DFT results

Formula  Space group  Method  V/N [Å³/atom]  expt.
CaMg₂Bi₂  P3̄m1  WC  29.5  volume 29.76 Å³/atom (diffraction)
Ge₆SSe₅  P2/m  PBE  22.3  -